{"compound": "NiSnO4H2", "space_group": "P21", "method": "r2SCAN+rVV10", "net moment [μB/atom]": 0.00}
{"compound": "ScMnCl6", "space_group": "C2", "method": "r2SCAN+U", "largest atomic moment [μB]": 3.79, "magnetisation [T]": 0.22, "lead of parallel spins over the best other order [meV per magnetic atom]": 0.0}
{"compound": "kesterite copper zinc germanium selenide", "method": "HSE06 hybrid DFT", "calculated least direct gap [eV]": 1.05, "experiment": "band gap = 1.38 eV (powder, diffuse reflectance)"}
{"compound": "eringaite (calcium scandium silicate)", "method": "r2SCAN meta-GGA", "density [g/cm³]": 3.52, "energy above competing phases [meV/atom]": -41, "cohesive energy [eV/atom]": 6.58}
{"compound": "Al2Ba3Ge3", "space_group": "Cmcm", "method": "r2SCAN meta-GGA", "energy of formation [eV/atom]": -0.56}
{"compound": "Gd3HCO2", "space_group": "R-3m", "method": "r2SCAN meta-GGA", "remark": "the magnetic order is undecided", "net moment [μB/atom]": 0.00}
{"compound": "PtCs", "space_group": "P63/mmc", "method": "r2SCAN+rVV10", "bulk modulus [GPa]": 34}
{"compound": "Al4Cu9Pt3", "space_group": "P-43m", "method": "GGA-PBE", "net moment [μB/atom]": 0.00}
{"compound": "TiMg2Ba2N4", "space_group": "P42/mcm", "method": "HSE06 hybrid DFT", "calculated band gap [eV]": 2.39}
{"compound": "PdFeTlF6", "space_group": "Pmmm", "method": "r2SCAN+U", "energy of formation [eV/atom]": -2.07}
{"compound": "MgS2O6", "space_group": "R-3", "method": "GGA-PBE", "net moment [μB/atom]": 0.00}
{"compound": "Li5AuBi2", "space_group": "R-3m", "method": "r2SCAN+rVV10", "energy of formation [eV/atom]": -0.48}